| compound | space group | system | functional | remark | result | observed |
|---|---|---|---|---|---|---|
| Ni2YLa2 | R-3, rhombohedral | NM calculation | r²SCAN | - | mass per unit volume 6.50 g/cm³; E_coh per atom 4.50 eV/atom; D(EF) 0.81 per eV per atom | - |
| H3CO–Si–Si(O)–H dimers at +1% strain | - | - | Quantum ESPRESSO (PBE, equivalent core) | - | Si(2p) core-electron binding energy shift at the left atom 0.66 eV | - |
| lucabindiite (KAs4O6Cl) | - | - | r²SCAN+rVV10 | - | average volume per atom 17.3 A^3/atom | volume = 17.68 Å³/atom (diffraction) |
| Ga5Hg2Cu5Cl24 | P2, monoclinic | NM calculation | r²SCAN | - | E_f -1.01 eV/atom | - |
| ZnTe:As,In ([As] = 10^19.86 cm⁻³, [In] = 10^18.7 cm⁻³) grown at 1000 °C with anion share 0.32 | - | - | VASP (PBEsol) | - | log10 of the p-type carrier density in 1/cm³ 19.83; log10 of the compensating charge concentration in cm⁻³ 18.02; base-10 logarithm of the equilibrium solubility in cm⁻³ 20.43; thermodynamic supersaturation -0.341 eV | - |
| CoCuO2 delafossite | - | - | HSE | - | calculated energy band gap 2.45 eV | - |
| GaTlF4 | Cmcm, orthorhombic | - | DD-r²SCANH with spin-orbit coupling | - | difference between the lowest direct and fundamental band gaps (E_dir − Eg) in DD-r2SCANH 0.04 eV | - |
| InZrF7 | P21 | - | r²SCAN+rVV10 | - | mass per unit volume 4.68 g/cm³; energy relative to competing phases 20 meV atom⁻¹; E_coh per atom 5.16 eV/atom | - |
| (001) BaGe2Cl6 surface | C2/m, monoclinic | - | r²SCAN+rVV10 | - | electron affinity at the semilocal level 3.46 eV; semilocal ionisation potential IP = E_vac − EV 6.36 eV | - |
| Pt7HgO16 | C2/m, monoclinic | - | r²SCAN | - | mass per unit volume 11.40 g/cm³; energy relative to competing phases 76 meV atom⁻¹; E_coh per atom 4.05 eV/atom; D(EF) 0.19 per eV per atom | - |
| Ga4Ni3 | Ia-3d, cubic | - | r²SCAN | - | magnetic moment per atom 0.00 μ_B/atom | - |
| (001) ScRa3Po2S3 surface | P4/nmm, tetragonal | - | r²SCAN+rVV10 | - | vacuum work function 3.93 eV | - |
| Zn5Mg2Ge4TeO18 | P3, trigonal | - | GGA-PBEsol | - | calculated smallest valence-to-conduction band separation at the same k-point 2.16 eV | - |
| AlLiS2 | P3m1, trigonal | - | r²SCAN+rVV10 | - | mass per unit volume 2.09 g/cm³; energy relative to competing phases 186 meV atom⁻¹; E_coh per atom 4.16 eV/atom | - |
| P in the Si(001) surface at a strain of +3% and As chemical potential Δμ = 0 eV | - | - | VASP (PBE) | - | clearing chemical potential -0.829 eV; phase-boundary distance 0.76 eV; segregation energy ΔE_seg -0.242 eV | - |
| Sn2Cu4ZrTh | P-6m2, hexagonal | - | GGA-PBE | - | magnetic moment per atom 0.00 μ_B/atom | - |
| MoTe2 doped to 10^15.8 cm⁻³ with antimony and grown at 800 °C with the anion chemical potential a fraction 0 of the way from the anion-poor to the anion-rich limit | - | - | VASP (PBEsol) | - | log10 of the p-type carrier density in 1/cm³ 15.78; thermodynamic supersaturation -0.927 eV | - |
| BaP | Fm-3m, cubic | - | r²SCAN+rVV10 | - | average volume per atom 35.3 A^3/atom | - |
| GaN, doped with 10^18.5 cm⁻³ Mg, grown at 1200 °C with anion share 1 and 10^−1 bar of hydrogen, annealed at 900 °C | - | - | VASP (PBEsol) | hydrogen from H2 or its compound with the anion, whichever gives it the lower chemical potential | acceptor transition level relative to the VBM 0.218 eV | - |
| (310) Pt5Si2 surface | C2/c, monoclinic | - | r²SCAN | - | surface energy σ 1.51 J m⁻² | - |
| GaPtRh3Mg4 | Amm2, orthorhombic | - | r²SCAN | - | average volume per atom 15.2 A^3/atom | - |
| NaCl-type BaS | - | - | HSE | - | calculated smallest valence-to-conduction band separation at the same k-point 3.28 eV | smallest direct gap = 3.94 eV (NaCl type, single crystal, 2 K, direct gap at X point) |
| GaInO2Cl2 | P2/c, monoclinic | - | HSE | - | calculated smallest valence-to-conduction band separation at the same k-point 4.62 eV | - |
| Ac2BiTe | R-3m | - | r²SCAN | - | average volume per atom 39.4 A^3/atom | - |